Computed values

DFT-r2SCAN predicts that CdHfN2 (space group R-3m) (-0.8% biaxial strain parallel to (0001)) (remark: doubtful: two programs disagree under PBEsol) has an optical birefringence (extraordinary minus ordinary) of -0.155.

DFT-PBEsol gives RbLaSnBr6 (space group P312) (+2% biaxial strain parallel to (11-20)) (remark: without LO-TO splitting) a highest phonon wavenumber at q = 0 (without LO–TO splitting) of 166 cm⁻¹.

DFT-r2SCAN predicts that Hg2Zn5S4Se3 (space group R3m) has an a of 3.973 angstrom, a cell parameter along the c axis of 69.55 angstrom, a density ρ of 5.728 g/cm³ and a mean distance to the closest neighbouring atom of 2.416 angstrom.

DFT-HSE06 gives Cd2HgO3 (space group R-3m) an enthalpy of formation of -0.80 eV per atom.

DFT-HSE06 gives Y2Co2Te (space group P-6m2) (remark: doubtful; without LO-TO splitting) a highest phonon wavenumber at q = 0 (without LO–TO splitting) of 237 cm⁻¹.

r2SCAN+D4 predicts that BiSbTe3 (space group P2/m) (under 0.5 GPa pressure) has a mean atomic volume of 33.6 Å3/atom.

Measurements on ZnWO4 (monoclinic, P2/c) find a formation enthalpy of -1273.8 kJ/mol (298 K). r2SCAN+rVV10 gives zinc tungstate (space group I41/a) (remark: doubtful: it relaxed to a cell whose proportions differ from the given one's by over 8%) an enthalpy of formation of -2.06 eV per atom.

DFT-PBEsol gives YIn3Sc4Te4 (space group I4mm) an enthalpy of formation of -0.52 eV per atom.

MS-B86bl gives SrNi2Sb2 (space group P-3m1) a density of electronic states g(E) within roughly 0.2 eV on either side of the Fermi level of 0.583 states/eV per atom.

As measured, Cu2ZnGeSe4 (I-4) has a band gap of 1.38 eV (powder, diffuse reflectance). TPSSh predicts that copper zinc germanium selenide (space group I-4) has a calculated energy gap of 0.80 eV.

PET-MAD-S 1.6 (machine-learned potential) predicts that hexagonal lanthanum oxide (space group P-3m1) ([1-100]–[0001] shear strain: +3.6%) has a mean phonon thermal conductivity κph at a temperature of 300 K of 2.843 W/m-K, a κL perpendicular to c at 300 K of 2.915 W/m-K, a c-axis lattice thermal conductivity at 300 K of 2.699 W/m-K and a lattice thermal conductivity (κxx + κyy + κzz)/3 at 300 K with one isotope per element of 2.844 W/m-K.

In the lab, unstrained BaSi2 (P-3m1) shows a volume of 25.20 Å³/atom (diffraction). DFT-PBEsol gives cubic barium disilicide (-2% biaxial strain parallel to (111)) a mean atomic volume of 23.9 Å3/atom.

DFT-PBEsol predicts that Y3PdLiAg (space group I4/mmm) has a longitudinal sound velocity vl (polycrystalline) of 4.174 km s⁻¹, a polycrystalline transverse sound velocity of 2.222 km s⁻¹ and an elastic-constant Debye temperature TD of 262.0 K.

DFT-r2SCAN gives RbKZnO2 (space group I4mm) an average electron effective mass of 0.60 m₀.

r2SCAN+D3(BJ) gives LuSbI6 (space group C2) (+2% biaxial strain parallel to (001), zero out-of-plane strain) an E_strain of 3.408 meV per atom and a mean biaxial stress (tension positive) of 0.619 GPa.

DFT-PBEsol predicts that Cr2InB2 (space group Cmmm) has a mean atomic volume of 10.6 Å3/atom.

DFT-HSE06 predicts that ScAlSi (space group Cmcm) has a density of electronic states g(E) within roughly 0.2 eV on either side of the Fermi level of 0.275 states/eV per atom, a Hill-averaged shear modulus GH of 75.08 GPa, an aggregate Young's modulus Y (VRH) of 181.6 GPa, a Poisson's ratio from the Hill-averaged bulk and shear moduli of 0.209, a longitudinal sound velocity vl (polycrystalline) of 7.961 km s⁻¹ and a polycrystalline transverse sound velocity of 4.826 km s⁻¹.

DFT-r2SCAN gives Ba3PbSbSe2Br (space group Immm) a mean Pb–neighbor distance (6 nearest neighbors) of 3.332 angstrom.

DFT-r2SCAN predicts that LiKPdH2 (space group I4mm) has a density of electronic states g(E) within roughly 0.2 eV on either side of the Fermi level of 0.045 states/eV per atom.

DFT-r2SCAN gives Mo4Ir3Pt (space group Cmm2) a density of electronic states g(E) within roughly 0.2 eV on either side of the Fermi level of 0.543 states/eV per atom.

DFT-r2SCAN gives Ba2CuAgN (space group P4/mmm) an enthalpy of formation of -0.30 eV per atom.

DFT-PBEsol gives MoPt2Ag (space group P4/mmm) an enthalpy of formation of -0.25 eV per atom.

DFT-PBEsol predicts that SrMnCoAs2 (space group F222) has a mean atomic volume of 17.8 Å3/atom.

DFT-PBEsol gives LaAuGa2 (space group R-3m) an elastic-constant Debye temperature TD of 245.6 K.